Within r²SCAN+rVV10, cubic Sr3AlO (Pm-3m) is found to have a volume of 27 Å³ per atom.
Within DFT (r2SCAN), orthorhombic Ta6VFe5 (Cmmm) is found to have a volume of 15 Å³ per atom.
Within DFT (r2SCAN), monoclinic La2FeCoGe2C (Cm) is found to have a volume of 19 Å³ per atom.
orthorhombic Zr4Al11Ge (Pmmm) was studied in DFT (r2SCAN), where its volume equals 17 Å³ per atom.
Within r²SCAN+rVV10, monoclinic Fr2Zn2Se3 (C2/m) is found to have a volume of 31 Å³ per atom.
Within DFT (r2SCAN), LiNd6O4(BO3)3F2 (C2/c) is found to have a volume of 13 Å³ per atom.
tetragonal SrCaCuO2Cl2 (I4mm) was studied in r²SCAN+U, where its volume equals 17 Å³ per atom.
Within DFT (r2SCAN), La7Y5 (C2/m) is found to have a volume of 36 Å³ per atom.
Within r²SCAN+U, SrMn(PO4)2 (P-3) is found to have a volume of 12 Å³ per atom.
Within r²SCAN+U+rVV10, cubic Rb4Mn3SnCl12 (Im-3m) is found to have a volume of 27 Å³ per atom.
Within r²SCAN+U, trigonal CaInVF6 (P312) is found to have a volume of 18 Å³ per atom.
orthorhombic HgIn4Te3 (Pmn21) was studied in r²SCAN+rVV10, where its volume equals 37 Å³ per atom.
TlAgNpBr6 (P-31c) was studied in r²SCAN+rVV10, where its volume equals 35 Å³ per atom.
tetragonal Zr6PtZn (I4/mmm) was studied in DFT (r2SCAN), where its volume equals 21 Å³ per atom.
Within r²SCAN+U+rVV10, monoclinic RbAgCuCl5 (C2/c) is found to have a volume of 26 Å³ per atom.
Within DFT (r2SCAN), BaAgInSn2 (I-4m2) is found to have a volume of 29 Å³ per atom.
gamma-magnesium silver antimonide was studied in r²SCAN+rVV10, where its volume equals 23 Å³ per atom. As measured, MgAgSb (I-4c2) has a volume of 22.27 Å³/atom (diffraction).
Within DFT (r2SCAN), tetragonal Y2FeIr4Si3 (P-4m2) is found to have a volume of 17 Å³ per atom.
monoclinic Ba4GaO (P21/m) was studied in DFT (r2SCAN), where its volume equals 41 Å³ per atom.
Within DFT (r2SCAN), tetragonal RhPdPtSb (P4/nmm) is found to have a volume of 16 Å³ per atom.
Within r²SCAN+rVV10, C14H20CuN10O8 (P-1) is found to have a volume of 9 Å³ per atom.
Within DFT (r2SCAN), Pd8PtAl2 (C2/m) is found to have a volume of 15 Å³ per atom.
cubic ZnGa5O8 (F-43m) was studied in DFT (r2SCAN), where its volume equals 11 Å³ per atom.
tetragonal NbMnNi2 (P4/mmm) was studied in DFT (r2SCAN), where its volume equals 13 Å³ per atom.
orthorhombic Cs2PdPo2 (Immm) was studied in r²SCAN+rVV10, where its volume equals 40 Å³ per atom.
Within r²SCAN+rVV10, triclinic C14H32N6 (P-1) is found to have a volume of 7 Å³ per atom.
tetragonal ZrZnGa2 (P4/mmm) was studied in DFT (r2SCAN), where its volume equals 17 Å³ per atom.
Within DFT (r2SCAN), tetragonal TiCrAl6 (P4/mmm) is found to have a volume of 15 Å³ per atom.
monoclinic CsAg2Sc3Te6 (C2/m) was studied in r²SCAN+rVV10, where its volume equals 31 Å³ per atom.
Within DFT (r2SCAN), Mg17IrAl11 (Cm) is found to have a volume of 19 Å³ per atom.
trigonal K3Cu2PdBr9 (P-3m1) was studied in r²SCAN+rVV10, where its volume equals 27 Å³ per atom.
monoclinic K2Mn2O3 (P21/c) was studied in r²SCAN+U, where its volume equals 16 Å³ per atom.